Calculated properties

## Ge2BiSbTe5 in Cm, monoclinic
HSE06 hybrid DFT results
theoretical band gap Eg: 0.22 eV

## FeMnSSe (11-20) in R3m, rhombohedral, film 7.0 angstroms in thickness
DFT-LDA results
remark: doubtful
theoretical band gap Eg: 0.00 eV

## orthorhombic MgSiN2 (100) in Pna2_1, orthorhombic, film 13.3 angstroms in thickness
LAK results
theoretical band gap Eg: 2.59 eV
measured: bulk MgSiN2 (wurtzite-type superstructure, orthorhombic, Pna21): band gap 5.6 eV (powder, X-ray absorption and emission spectroscopy)

## Ga4AlP5 in R3m, (11-20) surface, 3.8 Å film
DFT-LDA results
theoretical band gap Eg: 1.77 eV

## ordered Ta0.5Nb0.5N (10-10) in P-3m1, trigonal, film 5.0 angstroms in thickness
DFT (PBE) results
theoretical band gap Eg: 0.00 eV

## GeBiSbSe4 in R3m, rhombohedral, atomically thin sheet, number of layers: 2
PW91 results
theoretical band gap Eg: 0.00 eV

## AlTaO4 in Cmmm, orthorhombic
PW91 results
theoretical band gap Eg: 1.91 eV

## Zr2GeSiO8 in Imm2
DFT (PBEsol) results
theoretical band gap Eg: 2.32 eV